Simulation summary

wurtzite-derived ZnSiN2 (-0.75% uniaxial strain along [100]) was studied in DFT (PBEsol) (remark: doubtful), where its harmonic average of the effective mass of holes over crystal directions equals 1.205 m_e.
cubic RbAgF3 (rubidium silver fluoride) [Pm-3m, no. 221] (-0.5% uniaxial strain along [111]) was studied in SevenNet-0 (machine-learned potential) (remark: without LO-TO splitting), where its highest optical phonon frequency at Γ equals 330 cm^-1. Experimentally, unstrained RbAgF3 (tetragonal distorted perovskite, I4/mcm) has a highest zone-centre phonon of 477 cm⁻¹ (powder, 300 K, Raman).
Within DFT (PBE), monoclinic GeSiO4 [P21, no. 4] (+2% uniaxial strain along [100]) is found to have an a of 5.181 Å, a b-axis length of 5.115 Å, a c-axis lattice parameter of 7.133 Å, a mass density of 2.894 g/cm³, a mean nearest-neighbour distance of 1.673 Å and a min. O–1NN distance of 1.624 Å.
Within LDA+SOC, tetragonal Zr2OsCu intermetallic [P4/mmm, no. 123] (+1.6% uniaxial strain along [110]) (remark: doubtful: the differences between the cells may be largely numerical noise or rounding) is found to have a mean density of states in a window of roughly ±0.2 eV centred on E_F of 0.823 states/eV per atom and an average Fermi velocity of 3.156 10⁵ m/s.